Computed values

compound  symmetry  system  functional  atomic volume [Å^3/atom]  measured
manganese gallium nitride  Pm-3m  -  hybrid DFT (HSE06)  14.5  volume 11.85 Å³/atom (diffraction)
YAlSi  P4/nmm  -  DFT-PBEsol  19.1  YAlSi (Cmcm): volume 19.57 Å³/atom (diffraction)
ordered Ba0.25Ca0.75Se  P4/mmm  at a pressure of 6 GPa  DFT (LDA)  24.9  -
YCuSe2  C2/m  -  DFT (LDA)  21.4  -